| compound | space group | case | theory | remark | result | lab value |
|---|---|---|---|---|---|---|
| Ag1 Al1 Li1 Sc1 | F-43m | - | MS2 | - | density of states N(E) averaged over approximately E_F ± 0.2 eV 0.139 states/eV per atom | - |
| C4 Te6 | P21/c | - | HSE06+D3(BJ) | doubtful: it includes the strain energy of another functional's geometry | ΔE_f 0.94 eV atom⁻¹ | - |
| gallium niobate | Cmmm | - | PBEsol | - | lowest q = 0 optical phonon frequency ν_opt (minus sign if imaginary) 40.70 cm^-1; relative permittivity ε_r (electronic contribution, averaged over directions) 5.692; directionally averaged long-wavelength refractive index 2.386 | - |
| C3H3ClN2O3 | P21/m | - | RS-DDH | - | calculated smallest direct gap 6.224 eV | - |
| Ge1 O3 Zr1 | R3m | - | vdW-DF-cx | - | calculated energy band gap 3.52 eV | - |
| C2 Co1 Pr1 | Cc | - | HSE06 | - | volume 12.8 Å³ per atom | - |
| Cd2 S1 Se1 | R3m | - | optPBE-vdW | - | ΔE_f -0.48 eV atom⁻¹ | - |
| TiPt4S4Se6 | P3m1 | - | SCAN+rVV10 | - | density of states N(E) averaged over approximately E_F ± 0.4 eV 0.178 states/eV per atom | - |
| Hg1 K2 Se4 Sn1 | I-42m | - | PBEsol | - | volume 28.0 Å³ per atom | volume = 28.27 Å³/atom (diffraction) |
| Cs1 F6 Fe1 | R-3 | - | vdW-DF-cx | doubtful: it includes the strain energy of another functional's geometry | ΔE_f -2.40 eV atom⁻¹ | - |
| C4H12F4O2Se2Sn2 | P-1 | at 2 GPa | r2SCAN+D3(BJ)-ATM | - | conduction-band effective mass 1.26 mₑ | - |
| S1 Se3 Zn4 | Pm | - | r2SCAN | - | volume 21.9 Å³ per atom | - |
| Fe1 Ge1 Sm1 | P4/nmm | - | PBEsol+DMFT | - | largest local d moment surviving at long times in the paramagnet 0.495 μ_B; max. instantaneous d moment 1.827 μ_B; effective mass enhancement 1.413 | - |
| Co2 Fe2 Mn1 | Fmm2 | +2.25% shear strain between [010] and [001] | PBEsol | - | average nearest-neighbor distance 2.414 Å; minimum distance from Mn to its nearest neighbors 2.416 Å; first-shell Mn bond distance (max.) 2.422 Å | - |
| GaAl2Bi3 | P3m1 | - | optPBE-vdW | - | isotropic shear modulus μ (Hill approximation) 20.44 GPa; Hill-averaged Young's modulus 51.73 GPa; C11 68.23 GPa; C12 25.62 GPa; C13 15.83 GPa; C33 79.44 GPa | - |
| Bi1 Pd2 Y1 | P4/mmm | P4/mmm order with 67% unlike pairs | r2SCAN | - | ρ_calc 10.22 g/cc; average nearest-neighbor distance 3.037 Å | - |
| PdCuZn4 | C2/m | - | PBEsol | - | lowest q = 0 optical phonon frequency ν_opt (minus sign if imaginary) 97.21 cm^-1 | - |
| Cu1 F6 Pb1 | P-3 | - | LDA | doubtful: it includes the strain energy of another functional's geometry | ΔE_f -1.97 eV atom⁻¹ | - |
| C8 Nb3 Si5 | P3m1 | at 6 GPa | SevenNet-l3i5 (machine-learned potential) | - | volume 11.5 Å³ per atom | - |
| C6 Si1 Sn1 | Amm2 | +2% uniaxial strain along [010], other dimensions held | rev-vdW-DF2 | doubtful: the k-mesh, or the interpolation on it, may be too coarse | optical reflectivity at a wavelength of 589 nm 17.82 %; real part of the complex refractive index at 589 nm 2.088; 589 nm extinction coefficient 0.792 | - |
| O1 Se4 Y5 | I4/m | - | r2SCAN | - | ΔE_f -2.10 eV atom⁻¹ | - |
| TmMg3 | Pm-3m | on the lattice of TmIn3 | HSE06 | - | magnetization M 0.24 μ_B/atom | - |
| Au8Li | I4/mmm | on the lattice of Pt8Li | r2SCAN | - | bulk modulus K 286 GPa | - |
| Al4 Ni1 Pt1 Ru2 | P4mm | on the lattice of Ru2CoNiAl4 | HSE06 | - | calculated energy band gap 0.00 eV | - |
| beta-ditantalum nitride | - | +1.5% biaxial strain in the (0001) plane | HSE06 | - | density of states N(E) averaged over approximately E_F ± 0.2 eV 0.261 states/eV per atom; elastic strain energy 10.03 meV atom⁻¹; average in-plane normal stress (+ tensile, − compressive) 8.071 GPa | - |
| yttrium tantalate | P21 | - | r2SCAN | - | conduction-band effective mass 1.43 mₑ | - |
| In2 Se3 Y7 | C2/m | -1.5% biaxial strain in the (001) plane | LDA | doubtful: the average over energy may be far from the value at the Fermi level itself, and can even change the other way | density of states N(E) averaged over approximately E_F ± 0.4 eV 0.894 states/eV per atom | - |
| Ru1 S2 Sc6 | P-62m | - | PBEsol+DMFT | - | largest local d moment surviving at long times in the paramagnet 0.036 μ_B; max. instantaneous d moment 1.477 μ_B; effective mass enhancement 1.013 | - |
| YScInN3 | Imm2 | -0.75% uniaxial strain along [001] | PBEsol | - | calculated energy band gap 1.11 eV | - |
| Ba1 Sb2 Ti1 | Cmcm | - | AM05 | - | ΔE_f -0.66 eV atom⁻¹ | - |
| Co4 Ni1 | Immm | -2% biaxial strain in the (100) plane | vdW-DF-cx | - | magnetization M 1.37 μ_B/atom | - |
| SbInO3 | Pnma | - | PBEsol | - | ΔE_f -1.45 eV atom⁻¹ | - |